formula  symmetry  system  experiment  functional  remark  result
WSiC₂  P3m1, no. 156  In_W (site 2 of 2), 25% In  -  WC  -  density of states within about 0.4 eV of the Fermi level 0.288 states/eV per atom
CsCl-type ruthenium monoaluminide  -  -  -  rev-vdW-DF2  -  density of states within about 0.4 eV of the Fermi level 0.732 states/eV per atom
ordered W₀.₅Mo₀.₅N  Pmm2, no. 25  neutral V_N (next to 2 Mo and 4 W), 32-atom cell  -  PBE  -  density of states within about 0.4 eV of the Fermi level 0.476 states/eV per atom
B2 CoAl  Pm-3m  Mo substituting for Al, 1 in 16  -  optB88-vdW  -  density of states within about 0.4 eV of the Fermi level 0.668 states/eV per atom; spin polarisation near the Fermi level 8.17 %; net spin moment of the cell 1.832 μB; largest spin moment on one atom 0.124 μB
FeB-type titanium monosilicide  Pnma, no. 62  Hf_Ti, 6.25% Hf  -  PBEsol  -  density of states within about 0.4 eV of the Fermi level 0.395 states/eV per atom
manganese aluminium boride MAB phase  -  -  ordered moment = 0.71 μB (for Mn, 1.6 K, neutron powder diffraction)  PBE  -  density of states within about 0.4 eV of the Fermi level 0.576 states/eV per atom; spin polarisation near the Fermi level 21.31 %; largest spin moment on one atom 0.405 μB
Ba₅Al₅Pb  P6̄m2, no. 187  Sr_Ba (5-fold site), 1 in 15  -  r²SCAN  -  density of states within about 0.4 eV of the Fermi level 0.369 states/eV per atom
Fe₃Pt₄Ni₅  Pmmm, no. 47  -  -  WC  -  density of states within about 0.4 eV of the Fermi level 0.960 states/eV per atom; spin polarisation near the Fermi level -54.01 %; largest spin moment on one atom 2.989 μB
Cu₂OSe  P4̄m2, no. 115  F_O, 12.5% F  -  LDA  -  density of states within about 0.4 eV of the Fermi level 0.415 states/eV per atom
ThB2C  R-3m  N substituting for B, 1 in 12  -  r²SCAN  -  density of states within about 0.4 eV of the Fermi level 0.284 states/eV per atom
YCo4B  P6/mmm  Hf substituting for Y (20-fold site), 1 in 6  -  r²SCAN  -  density of states within about 0.4 eV of the Fermi level 0.794 states/eV per atom; spin polarisation near the Fermi level -55.91 %; largest spin moment on one atom 1.762 μB
L12 TiZn₃  -  -  -  LAK  -  density of states within about 0.4 eV of the Fermi level 0.629 states/eV per atom
Si₈C₇Ge  Pm, no. 6  N_C (site 1 of 7), 14.3% N  -  r²SCAN  -  density of states within about 0.4 eV of the Fermi level 0.157 states/eV per atom
Hf₆CN₅  C2/m, no. 12  -  -  WC  -  density of states within about 0.4 eV of the Fermi level 0.257 states/eV per atom
Ta2W2Ge3Si5  Pm  -  -  AM05  -  density of states within about 0.4 eV of the Fermi level 0.256 states/eV per atom
ordered Hf₀.₅Zr₀.₅N  P6̄m2, no. 187  P_N, 1 in 18  -  LDA  -  density of states within about 0.4 eV of the Fermi level 0.250 states/eV per atom
TiTaSiGe  Pmm2, no. 25  -  -  rev-vdW-DF2  -  density of states within about 0.4 eV of the Fermi level 0.520 states/eV per atom; shear modulus (Hill average) 60.40 GPa; Young's modulus (Hill average) 159.8 GPa
NbW3Se4Te4  Pm  -  -  optB88-vdW  doubtful  density of states within about 0.4 eV of the Fermi level 0.307 states/eV per atom
HfTa₃C₄  Pm3̄m, no. 221  O_C (next to 2 Hf and 4 Ta), 1 in 16  -  r2SCAN+D3(BJ)-ATM  -  density of states within about 0.4 eV of the Fermi level 0.293 states/eV per atom
LaPd₂As₂  I4/mmm, no. 139  -  -  PBEsol  -  density of states within about 0.4 eV of the Fermi level 0.359 states/eV per atom
TaMoS₄  P6̄m2, no. 187  -  -  LDA  doubtful  density of states within about 0.4 eV of the Fermi level 0.327 states/eV per atom
KMo₂AgC₂  P6̄m2, no. 187  Cu_Ag, 1 in 4  -  RPBE  -  density of states within about 0.4 eV of the Fermi level 0.666 states/eV per atom
TaWS₂Se₂  Cm, no. 8  -  -  LDA  doubtful  density of states within about 0.4 eV of the Fermi level 0.450 states/eV per atom
SnReS₃Se  P3m1, no. 156  W_Sn, 1 in 4  -  PBE+D3(BJ)  -  density of states within about 0.4 eV of the Fermi level 0.460 states/eV per atom
ordered La₃In₄I₀.₅Cl₀.₅  I4/m, no. 87  -  -  r2SCAN+D4  -  density of states within about 0.4 eV of the Fermi level 0.385 states/eV per atom
FePt₂Ni₅  P4/mmm, no. 123  Pd_Ni (next to 8 Ni and 4 Pt), 20% Pd  -  PBEsol  -  density of states within about 0.4 eV of the Fermi level 1.217 states/eV per atom; spin polarisation near the Fermi level -34.75 %; net spin moment of the cell 6.303 μB; largest spin moment on one atom 2.918 μB
RbAg₄In₆  P6̄m2, no. 187  Hg_Ag (9-fold site), 8.33% Hg  -  r2SCAN+D3(BJ)  -  density of states within about 0.4 eV of the Fermi level 0.328 states/eV per atom
TiMoS2Te2  P-6m2  Sb substituting for Te, 1 in 8  -  LDA  -  density of states within about 0.4 eV of the Fermi level 0.621 states/eV per atom; net spin moment of the cell 0.000 μB; largest spin moment on one atom 0.000 μB
BaIn₄Si₃  P4/mmm, no. 123  -  -  PBEsol  -  density of states within about 0.4 eV of the Fermi level 0.488 states/eV per atom
B2 IrAl  Pm3̄m, no. 221  -  -  PBEsol  doubtful  density of states within about 0.4 eV of the Fermi level 0.253 states/eV per atom
Ti3NbB4  Pm  under -2.4% of biaxial strain in the (010) plane (on the ordered crystal's own axes)  -  AM05  -  density of states within about 0.4 eV of the Fermi level 0.469 states/eV per atom
HfNbO₄  P4̄m2, no. 115  Y_Hf, 1 in 4  -  LDA  doubtful  density of states within about 0.4 eV of the Fermi level 0.391 states/eV per atom